Calculated properties

We ran HSE06@PBE on the (112̄0) face of KAsF₆ (space group R3̄) (film 3.7 angstroms in thickness) and found that its E_vac − E_VBM is 11.23 eV.
We ran PBE+D3(BJ) on a neutral Te-on-Se antisite (Te_Se) in a sheet of Al₂TeSe (simulation box of 36 atoms) (remark: doubtful) and found that its E_vac − E_VBM is 5.24 eV.
In experiments on GaS (P63/mmc), the ionisation energy is 6.5 eV. When a sheet of beta-GaS (space group P63/mmc) (4 layers) is calculated with r2SCAN+D3(BJ), the E_vac − E_VBM is 5.95 eV.
When a 2D sheet of Sb₂SeTe₂ (space group R3m) (1-layer slab) is calculated with r2SCAN+rVV10 (remark: doubtful), the E_vac − E_VBM is 5.63 eV.
In experiments on CdF2 (Fm-3m), the ionisation energy is 11.7 eV (photoemission threshold, Ar-sputtered and annealed surface, UPS). We ran DFT (PBEsol) on the (111) face of cubic CdF₂ (film 12.7 angstroms in thickness) and found that its E_vac − E_VBM is 8.30 eV.
We ran HSE06@PBE on the (11-20) surface of CuPt-ordered GaAlAs2 (space group R3m) (12.0 Å film) and found that its E_vac − E_VBM is 5.50 eV.
We ran DFT (PBEsol) on the (001) face of NaMgAs (space group P4/nmm) (film 21.6 angstroms in thickness) and found that its E_vac − E_VBM is 3.02 eV.
When a 2D sheet of ZrSe₂ is calculated with DFT (PBE), the E_vac − E_VBM is 5.62 eV.
When a sheet of SnHfO3 (space group R-3) (2 layers) is calculated with BLYP, the E_vac − E_VBM is 4.83 eV.
We ran vdW-DF2 on the (010) face of CaCdS₂O₈ (space group Amm2) (film 3.5 angstroms in thickness) and found that its E_vac − E_VBM is 7.48 eV.
We ran DFT (PBEsol) on the (112̄0) face of In₅P₃Sb₂ (space group R3m) (film 8.7 angstroms in thickness) and found that its E_vac − E_VBM is 4.92 eV.
We ran r2SCAN+D3(BJ)-ATM on a 2D sheet of HAlO₂ and found that its E_vac − E_VBM is 5.95 eV.
Experiment gives SnSe (orthorhombic (GeS-type, Pnma)) an ionisation energy of 4.92 eV ((100) face, XPS secondary cut-off). We ran HSE06 hybrid DFT on a sheet of α-SnSe (space group Pnma) (1 layer) and found that its E_vac − E_VBM is 4.61 eV.
We ran DFT (PBEsol) on the (100) face of GeSiO₄ (space group P4̄2₁m) (film 8.6 angstroms in thickness) and found that its E_vac − E_VBM is 8.40 eV.
When a 2D sheet of HfZrSnSe₆ is calculated with DFT (PBEsol), the E_vac − E_VBM is 5.74 eV.
We ran DFT (PBEsol) on the (100) face of ferroelectric orthorhombic ZrO₂ (film 10.6 angstroms in thickness) and found that its E_vac − E_VBM is 7.14 eV.